Simulation summary

Within B1WC, In2AsSb in Pmc21 (remark: doubtful) is found to have a computed largest spacing between adjacent energy levels near the Fermi level of 0.514 eV and a computed gap between the highest occupied and lowest unoccupied levels of 0.514 eV. In experiments on InAs0.50Sb0.50 (alloy, zinc blende, F-43m), the band gap is 0.11 eV (film, 5 K, magneto-infrared transmission).
Neutral interstitial H in Na2K2SSe in P4mm (24-atom cell) was studied in HISS, where its computed largest spacing between adjacent energy levels near the Fermi level equals 2.146 eV, its computed gap between the highest occupied and lowest unoccupied levels equals 2.146 eV, its total spin magnetic moment of the cell equals 1 μB and its maximum atom-resolved spin moment equals 0.380 μB.
GeBi2Te4 in R-3m was studied in HSE06, where its computed largest spacing between adjacent energy levels near the Fermi level equals 1.042 eV and its computed gap between the highest occupied and lowest unoccupied levels equals 1.042 eV. Experimentally, it has a band gap of 0.23 eV.
NH4At in P-43m was studied in HSE06, where its computed largest spacing between adjacent energy levels near the Fermi level equals 3.236 eV and its computed gap between the highest occupied and lowest unoccupied levels equals 3.236 eV.
Within HSE06, Al5Ga3P4As4 in R3m is found to have a computed largest spacing between adjacent energy levels near the Fermi level of 1.748 eV and a computed gap between the highest occupied and lowest unoccupied levels of 1.748 eV.
Within DD-r2SCANH+SOC, a neutral missing Pb atom in ZrPbSc2O6 in Pmn21 (40-atom cell) is found to have a computed largest spacing between adjacent energy levels near the Fermi level of 2.804 eV and a computed gap between the highest occupied and lowest unoccupied levels of 2.021 eV.
A Sn dopant on a Sb site in ZnCaSbH in R3m (1 in 8) was studied in HSE06 (remark: doubtful: a missing or small moment may come from starting with too little spin, or none), where its computed largest spacing between adjacent energy levels near the Fermi level equals 0.363 eV, its computed gap between the highest occupied and lowest unoccupied levels equals 0.000 eV, its total spin magnetic moment of the cell equals 0.000 μB and its maximum atom-resolved spin moment equals 0.000 μB.
MoLi4O5 in P-1 was studied in HSE06, where its computed largest spacing between adjacent energy levels near the Fermi level equals 4.342 eV and its computed gap between the highest occupied and lowest unoccupied levels equals 4.342 eV.